K2BiInO4 (P2/m) | r2SCAN | volume 16 Å³/atom
CuPtCl6 (C2/m) | r²SCAN+rVV10 | volume 22 Å³/atom
ThRu2B2 (Fddd) | r2SCAN | volume 15 Å³/atom
Au5Zn6Ga (Cmmm) | r2SCAN | volume 16 Å³/atom
CsMnRhAs2 (I-4m2) | r2SCAN | volume 24 Å³/atom
WCrIr2 (I4/mmm) | r2SCAN | volume 14 Å³/atom
La6CoBr10 (P-1) | r²SCAN+rVV10 | volume 32 Å³/atom
Sc2CoP (Amm2) | r2SCAN | volume 17 Å³/atom
C6H8Cu2Mo3N6O10 (P-1) | r²SCAN+rVV10 | volume 11 Å³/atom; vs observed: volume = 11.45 Å³/atom (293 K, diffraction)
BaMg4Au (Pmma) | r2SCAN | volume 27 Å³/atom
AgZrCl6 (C2/m) | r²SCAN+rVV10 | volume 25 Å³/atom
Ba2PdAg3Sn4 (P-4m2) | r2SCAN | volume 26 Å³/atom